| crystal | space group | case | method | remark | result | expt. |
|---|---|---|---|---|---|---|
| Sc5Ge3 | P63/mcm, No. 193 | - | vdW-DF2 | - | heat of formation -0.71 eV/atom | - |
| EuCdGeS4 | Ama2 | - | r2SCAN+D4 | in its own antiferromagnetic order | net magnetization 0.00 μB/atom | - |
| NdN | Fm-3m | - | HSEsol | 4f levels left out | calculated smallest valence-to-conduction band separation at the same k-point 0.55 eV | - |
| La4FeSb2S10 | Pbcm | on the r2SCAN structure | PBE0 | - | calculated smallest valence-to-conduction band separation at the same k-point 2.73 eV | - |
| YNiAl2 | Cmcm | - | PBE0 | - | a 4.027 Å; b 10.299 Å; cell parameter along the c axis 6.811 Å | - |
| cubic Laves phase Zn2Hf | - | - | LDA | - | longitudinal sound velocity 4.49 km s⁻¹; v_T 2.46 km s⁻¹; Θ_D 330 K | Debye temperature 289 K (cubic Laves phase, MgCu2 type, polycrystal, calorimetric, at 0 K, zero field) |
| Ag2WO4 (disilver tungstate) | Pnn2, No. 34 | on the r2SCAN structure | B3LYP | - | calculated band gap 3.25 eV | optical gap 3.22 eV (at an unstated temperature, on a commercial sample) |
| cubic thallium monoiodide | - | - | optB88-vdW | - | zone-center TO phonon frequency 32.9 cm-1 | zone-centre TO phonon 53 cm⁻¹ (CsCl type, infrared absorption) |
| Zn2Mo3O8 | P63mc | - | PBE | - | volume 11.3 Å^3/atom | volume 11.06 Å³/atom (293 K, diffraction) |
| ErPt3 | Pm-3m | - | BEEF-vdW, with its ensemble's spread | - | heat of formation -1.06 eV/atom | formation enthalpy -370 kJ/mol (give or take 0.019, by direct synthesis calorimetry) |
| rhombohedral tetraboron carbide | - | - | r2SCAN+D4 | - | heat of formation -0.05 eV/atom | formation enthalpy -17.1 kcal/mol, or -0.148 eV/atom (298 K) |
| marcasite-type osmium diphosphide | Pnnm, No. 58 | - | revPBE | - | volume 15.1 Å^3/atom | volume 14.45 Å³/atom (120 K, diffraction) |
| iridarsenite (IrAs2) | P21/c | - | rev-vdW-DF2 | - | a 6.112 Å; b 6.123 Å; cell parameter along the c axis 6.218 Å; β 113.10 ° | a = 6.055, b = 6.072, c = 6.159 Å (powder, on the paper's own axes) |
| Cs2AgBiBr6 (caesium silver bismuth bromide) | Fm-3m, No. 225 | - | LDA | - | a 10.997 Å | a = 11.271 Å (double perovskite) |
| Ag2KPS4 | I-42m, No. 121 | - | SCAN | - | a 6.597 Å; cell parameter along the c axis 8.238 Å | a = 6.647, c = 8.169 Å (diffraction) |
| InBa3S4Cl | I4/mcm, No. 140 | on the r2SCAN+rVV10 structure | G₀W₀@r2SCAN | - | calculated band gap 4.52 eV | - |
| rock-salt vanadium(II) oxide | Fm-3m, No. 225 | on the r2SCAN+U structure | r2SCAN0 | - | calculated smallest valence-to-conduction band separation at the same k-point 5.10 eV | - |
| cubic sodium wolframate | - | - | HSE06 | of the electrons alone, at long wavelengths | optical refractive index 1.62; birefringence magnitude 0.000 | refractive index 1.679 (powder, at 589 nm, grain immersion) |
| Bi2Mg2Ca | P-3m1, No. 164 | - | rev-vdW-DF2 | - | heat of formation -0.60 eV/atom | - |
| BaB6 (barium boride) | Pm-3m, No. 221 | - | r2SCAN+rVV10 | - | bulk modulus B 152 GPa | - |
| LaRu4P12 | Im-3 | - | r2SCAN+D3 | - | net magnetization 0.00 μB/atom | - |
| NaNO2 (sodium nitrite) | Imm2, No. 44 | - | optB88-vdW | - | a 3.491 Å; b 5.425 Å; cell parameter along the c axis 5.526 Å | a = 3.518, b = 5.382, c = 5.535 Å (120 K, on the paper's own axes) |
| NaCrSi2O6 | C2/c | - | r2SCAN0 | - | volume 10.3 Å^3/atom | volume 10.46 Å³/atom (diffraction) |
| wurtzite cuprous hydride | - | - | LDA | - | a 2.785 Å; cell parameter along the c axis 4.431 Å | a = 2.893, c = 4.614 Å (wurtzite) |
| wakefieldite (cerium(III) vanadate) | - | - | PET-OMat, Reuss's bound at 300 K, on a structure that the potential relaxed and DFT didn't | - | bulk modulus B 87 GPa | bulk modulus 112 GPa (powder, high-pressure XRD) |
| Bi2MnTe4 (manganese bismuth telluride) | R-3m, No. 166 | - | r2SCAN | - | calculated smallest valence-to-conduction band separation at the same k-point 1.20 eV | band gap 0.17 eV (single crystal, 30 K, infrared interband onset) |
| Co3Nb | P63mc, No. 186 | - | r2SCAN+D4 | - | a 4.708 Å; cell parameter along the c axis 15.570 Å | - |
| triclinic zinc molybdenum oxide | - | - | PBEsol | of the electrons alone, at long wavelengths | optical refractive index 1.95; birefringence magnitude 0.0739 | - |
| cadmium selenochromite spinel | - | - | PBE | - | a 10.863 Å | a = 10.75 Å (spinel, 298 K) |
| scheelite-type PbWO4 | I41/a | - | SCAN | - | modulus of elasticity in shear (isotropic) 26.9 GPa; E (polycrystalline average) 72.7 GPa; effective isotropic Poisson ratio 0.349; elastic stiffness c11 115 GPa; elastic stiffness c12 71.5 GPa; elastic stiffness c13 59.5 GPa | - |
| wurtzite magnesium telluride | - | - | HSE06 | - | heat of formation -1.04 eV/atom | formation enthalpy -208 kJ/mol (powder, tabulated experimental enthalpy) |
| A15 vanadium-gallium | - | - | r2SCAN | - | binding energy per atom relative to free atoms 4.45 eV/atom | - |